Simulation summary

chalcopyrite BeSiN<sub>2</sub> (I-42d, no. 122), +0.75% biaxial strain parallel to (100) | PET-OMat-S (machine-learned potential) | volume per atom 9 A^3/atom [lab value: unstrained BeSiN2 (Pna21): volume 8.36 Å³/atom (diffraction)]
rhombohedral ordered Zr<sub>0.25</sub>Ti<sub>0.75</sub>Te<sub>2</sub> (R-3m, no. 166), uniaxial strain ∥ [1-100]: -1.5% | rVV10 | volume per atom 29 A^3/atom
tetragonal ordered Hg<sub>0.5</sub>Zn<sub>0.5</sub>S (I-42d, no. 122), under an applied pressure of 4.5 GPa | Stillinger-Weber (force field) | volume per atom 21 A^3/atom
tetragonal AuCu<sub>2</sub>SbS<sub>4</sub> (I-42m, no. 121), uniaxial strain ∥ [001]: -1% | PET-MAD-S 1.6 (machine-learned potential) | volume per atom 21 A^3/atom
tetragonal CaMg<sub>2</sub>Ga<sub>2</sub> (I4/mmm, no. 139) | DFT-LDA | volume per atom 21 A^3/atom
rhombohedral Sc<sub>2</sub>SbS (R3m, no. 160) | r2SCAN meta-GGA | volume per atom 22 A^3/atom
CoAg2Cu (P4/mmm) | SevenNet-0 (machine-learned potential) | volume per atom 15 A^3/atom
Sn2TaNbO7 (Cm), +2% uniaxial strain along [001] | r2SCAN meta-GGA | volume per atom 14 A^3/atom
rhombohedral NiSnF<sub>6</sub> (R-3, no. 148), uniaxial strain ∥ [0001]: -3% | DFT-LDA | volume per atom 12 A^3/atom [lab value: unstrained NiSnF6 (R-3): volume 13.18 Å³/atom (diffraction)]
rhombohedral BaTiP<sub>2</sub> (R-3m, no. 166) | r2SCAN meta-GGA | volume per atom 23 A^3/atom
rhombohedral VFeO<sub>3</sub> (R3c, no. 161) | r2SCAN meta-GGA | volume per atom 10 A^3/atom
RbCs2TeH (P4/mmm) | MACE-MPA-0 (machine-learned potential) | volume per atom 40 A^3/atom
rhombohedral ordered PbS<sub>0.6</sub>Se<sub>0.4</sub> (R-3m, no. 166), uniaxial strain ∥ [0001]: -4.5% | SevenNet-l3i5 (machine-learned potential) | volume per atom 28 A^3/atom
YAlO3 (Pnma), -2.4% biaxial strain in the (001) plane | mBEEF | volume per atom 10 A^3/atom [lab value: unstrained YAlO3 (P63/mmc): volume 12.34 Å³/atom (diffraction)]
AlB3P3As (Pm) | r2SCAN meta-GGA | volume per atom 14 A^3/atom
SnSi5C6 (Pmm2) | DFT-LDA | volume per atom 11 A^3/atom
orthorhombic MoBiAs (Cmc2<sub>1</sub>, no. 36) | DFT (PBEsol) | volume per atom 20 A^3/atom
trigonal SnHgS<sub>2</sub> (P3m1, no. 156) | HSE06 hybrid DFT | volume per atom 31 A^3/atom
rhombohedral BeHgS<sub>2</sub> (R3m, no. 160) | DFT (PBEsol) | volume per atom 19 A^3/atom
Rb2CdF2Cl2 (I4/mmm), at 6 GPa | r2SCAN meta-GGA | volume per atom 21 A^3/atom
tetragonal KLi<sub>2</sub>VO<sub>4</sub> (I-42m, no. 121) | r2SCAN meta-GGA | volume per atom 12 A^3/atom
cubic ZrAgIn (F-43m, no. 216) | SG4 | volume per atom 22 A^3/atom
monoclinic BF<sub>2</sub> (P2<sub>1</sub>/c, no. 14) | r2SCAN+D3(BJ) (remark: doubtful: two programs disagree under rVV10) | volume per atom 13 A^3/atom [lab value: volume 14.07 Å³/atom (diffraction)]
hexagonal WRu<sub>5</sub> (P-62m, no. 189) | HSE06 hybrid DFT | volume per atom 14 A^3/atom
rhombohedral In<sub>5</sub>NP<sub>4</sub> (R3m, no. 160), uniaxial strain ∥ [0001]: -3% | SevenNet-0 (machine-learned potential) | volume per atom 24 A^3/atom
Sn4SSeTe2 (R3m) | r2SCAN meta-GGA | volume per atom 30 A^3/atom
V3Te (Pm-3n) | r2SCAN meta-GGA | volume per atom 15 A^3/atom
GaSeH (P1) | r2SCAN+D3(BJ) | volume per atom 21 A^3/atom
YKPo2 (#194) | vdW-DF-C09 | volume per atom 37 A^3/atom
Pb5SnSe3Te3 (P3m1) | r2SCAN meta-GGA | volume per atom 32 A^3/atom
rhombohedral ordered Sn<sub>0.4</sub>Si<sub>0.1</sub>Ge<sub>0.5</sub> (R3m, no. 160) | HSE06 hybrid DFT | volume per atom 27 A^3/atom
tetragonal KAuSi<sub>2</sub> (P4/mmm, no. 123) | r2SCAN meta-GGA | volume per atom 42 A^3/atom